DFT results

crystal  space group  case  expt.  theory  remark  heat of formation [eV/atom]
PbGeSi  Cm  -  -  LDA  -  0.28
TiV3Co4Si4  Pm  -  -  PBEsol  -  -0.72
α2-trititanium aluminide  -  -  formation enthalpy -100 kJ/mol  PBEsol  -  -0.29
LiTa2S4  P-3m1  -  -  optB88-vdW  doubtful: it includes the strain energy of another functional's geometry  -1.40
Hf3ZrMn8  P3m1  -  -  PBEsol  -  -0.29
HfZrSe2Te2  P2/m  -  -  LDA+SOC  doubtful: it includes the strain energy of another functional's geometry  -1.06
ordered ZnSe0.5Te0.5  P3m1  -  -  PBEsol  -  -0.49
GeSc2SeTe3  Imm2  -  -  PBEsol  -  -0.90
ordered ZnS0.8Se0.2  Imm2  -  -  PET-MAD-S 1.6 (machine-learned potential)  -  -0.99
ordered Sn0.5Ge0.5O2  I4_1md  -  -  vdW-DF-cx  doubtful: it includes the strain energy of another functional's geometry  -1.80
ReWS4  Pm  nanosheet, 1 layer thick  -  PBE+D3(BJ)  -  -0.56
Sn2SiGe3  Cm  -  -  PBEsol  -  0.06
Ti2SnO6  C222  -  -  LDA  doubtful: it includes the strain energy of another functional's geometry  -2.61
MgZnGeS4  Imma  -  -  r2SCAN  -  -0.76
GeSi2N4  Pm  -  -  MACE-MPA-0 (machine-learned potential)  -  -0.79
HfPt2Se3S2Te  Cm  -  -  r2SCAN+D3(BJ)  -  -0.75
ordered NiSi0.75Ge0.25  Pm  -  -  r2SCAN  doubtful: it includes the strain energy of another functional's geometry  -0.41
tantalum mononitride  P6_3/mmc  -  TaN (hexagonal): formation enthalpy -252.5 kJ/mol  SevenNet-0 (machine-learned potential)  -  -0.97
ordered Hf0.5Zr0.5Al3  I4mm  -  -  PET-OMAD-S (machine-learned potential)  -  -0.44
IrCoGeSi  P2_1  -  -  PET-OMat-S (machine-learned potential)  -  -0.35
2H beta-gallium(II) selenide  -  nanosheet, 1 layer thick  -  PET-OMAD-S (machine-learned potential)  doubtful: it includes the strain energy of another functional's geometry  -0.55
baddeleyite (zirconium dioxide)  -  -  formation enthalpy -1100.6 kJ/mol (monoclinic, 298 K)  PBEsol  -  -3.57
RbKSn2O3  R-3m  -  -  PBE  -  -1.44
CoNiTe4  P-3m1  -  -  LDA  doubtful: it includes the strain energy of another functional's geometry  -0.25